Simulation summary

| formula | space group | case | measured | theory | remark | result |
|---|---|---|---|---|---|---|
| TlGaF$_6$ | R$\bar{3}$, no. 148 | - | - | DFT-HSE06 | - | calculated lowest direct bandgap 4.958 eV |
| magnesium orthosilicate (Mg$_2$SiO$_4$) | P$\bar{3}$m1, no. 164 | uniaxial strain ε = +2.4% along [11$\bar{2}$0] | unstrained Mg2SiO4 (forsterite, Pnma): band gap = 8.8 eV | DFT-HSE06 | - | calculated lowest direct bandgap 6.593 eV |
| ordered Mg$_{0.75}$Zn$_{0.25}$O | Pm$\bar{3}$m, no. 221 | uniaxially strained by -4.5% along [111], zero transverse strain | - | GW (G0W0 from r2SCAN) | - | calculated lowest direct bandgap 6.235 eV |
| MgCdZn$_2$O$_4$ | R3m, no. 160 | - | - | TASK | - | calculated lowest direct bandgap 1.761 eV |
| Mg$_2$ZnO$_3$ | I4/mmm, no. 139 | uniaxial strain ε = +2.4% along [110] | - | AM05 | - | calculated lowest direct bandgap 3.140 eV |
| In2BiSbS6 | Pmn21 | - | - | evGW@r2SCAN | - | calculated lowest direct bandgap 2.697 eV |
| scheelite-type lutetium orthovanadate | I4$_1$/a, no. 88 | - | LuVO4 (I41/amd): band gap = 3.79 eV (normal-incidence reflectance maximum) | DFT-HSE06 | - | calculated lowest direct bandgap 4.177 eV |
| Sc$_3$CuO$_6$ | P$\bar{1}$, no. 2 | - | - | DFT (LDA) | - | calculated lowest direct bandgap 0.748 eV |
| monoclinic Ba$_2$BiTaO$_6$ | - | under biaxial strain of +3% in the (100) plane, other dimensions fixed | Ba2BiTaO6 (R-3): band gap = 3.2 eV (film, 40 nm, optical absorption) | DD-RSH-CAM | - | calculated lowest direct bandgap 4.290 eV |
| Bi3AsSe3Te3 | R3m | - | - | HSE06+D3(BJ) | - | calculated lowest direct bandgap 0.818 eV |
| MgHgS2 | R3m | - | - | DFT-r2SCAN | - | calculated lowest direct bandgap 1.128 eV |
| HfTiRuPtSb2 | Cc | +2.4% uniaxial strain along [010], other dimensions held | - | DFT-r2SCAN | - | calculated lowest direct bandgap 1.098 eV |
| RbMgAuS$_2$ | Cmme, no. 67 | - | - | RS-DDH | - | calculated lowest direct bandgap 3.804 eV |
| Cs2Cd2SSe2 | C2/m | on the lattice of Rb2Cd2SSe2 | - | r2SCAN+SOC | - | calculated lowest direct bandgap 1.940 eV |
| tetragonal germania | - | +4.5% [001]/[100] shear strain | unstrained GeO2 (rutile, P42/mnm): band gap = 4.6 eV | DD-r2SCANH | - | calculated lowest direct bandgap 4.680 eV |
| rhombohedral aluminum carbide | - | +1.12% [1$\bar{1}$00]/[0001] shear strain | - | DFT-HSE06 | - | calculated lowest direct bandgap 2.924 eV |
| Be$_2$Ge$_2$P$_3$Bi | C2, no. 5 | - | - | DFT-r2SCAN | - | calculated lowest direct bandgap 0.894 eV |
| CaMoO4 | Cmcm | - | CaMoO4 (tetragonal scheelite, I41/a): band gap = 4.5 eV (single crystal, optical absorption) | DFT-HSE06 | - | calculated lowest direct bandgap 5.241 eV |
| NbS2IBr | P-1 | - | - | HSE06+D3(BJ) | - | calculated lowest direct bandgap 2.248 eV |
| Ga2AlInAs3Sb | Cm | +2% biaxial strain in the (100) plane | - | evGW0@r2SCAN | - | calculated lowest direct bandgap 0.758 eV |
| CaBi$_2$HfO$_6$ | R3, no. 146 | biaxial ε$_∥$ = -3.6%, (0001) plane | - | QSGW | - | calculated lowest direct bandgap 5.185 eV |
| Sn$_2$Ge$_3$SeTe$_4$ | R3m, no. 160 | biaxial ε$_∥$ = -1.6%, (11$\bar{2}$0) plane | - | r2SCAN+rVV10 | - | calculated lowest direct bandgap 0.443 eV |
| Na2CaGeCl6 | R3 | - | - | DFT-PBEsol | - | calculated lowest direct bandgap 4.006 eV |
| Mo3S4SeTe | Cm | at 4 GPa | - | HSE06+D3(BJ) | - | calculated lowest direct bandgap 1.815 eV |
| LaGeN$_2$F | Cmcm, no. 63 | uniaxial strain ε = -0.8% along [100] | - | DFT-HSE06 | - | calculated lowest direct bandgap 2.625 eV; ΔE vs. the undeformed cell 0.393 meV/atom; stress along the uniaxial loading direction (positive for tension) -0.991 GPa |
| Cl$_3$F | Cmc2$_1$, no. 36 | pressurized to 2 GPa | - | r2SCAN+D3(BJ) | - | calculated lowest direct bandgap 2.662 eV |
| BaMgAg$_2$V$_2$O$_8$ | P$\bar{3}$, no. 147 | - | - | DFT-HSE06 | - | calculated lowest direct bandgap 4.701 eV |
| V$_2$MoO$_8$ | Cmm2, no. 35 | - | - | evGW0@r2SCAN | - | calculated lowest direct bandgap 2.932 eV |
| SnGeSeTe | R3m, no. 160 | - | - | HISS | - | calculated lowest direct bandgap 0.845 eV |
| MgMoN$_2$ | P6$_3$/mmc, no. 194 | biaxial ε$_∥$ = +3%, (10$\bar{1}$0) plane | - | DFT-HSE06 | - | calculated lowest direct bandgap 2.305 eV; ΔE vs. the undeformed cell 30.63 meV/atom; average in-plane normal stress (+ tensile, − compressive) 16.29 GPa |
| Sc4S3O3 | C2 | on the lattice of Ti4S3O3 | - | DFT-HSE06 | doubtful: a control may not isolate what it is meant to, or may not be quite as described | calculated lowest direct bandgap 3.491 eV |
| ordered GaP$_{0.75}$As$_{0.25}$ | P3m1, no. 156 | biaxial ε$_∥$ = -0.5%, (11$\bar{2}$0) plane | - | HISS | - | calculated lowest direct bandgap 2.119 eV |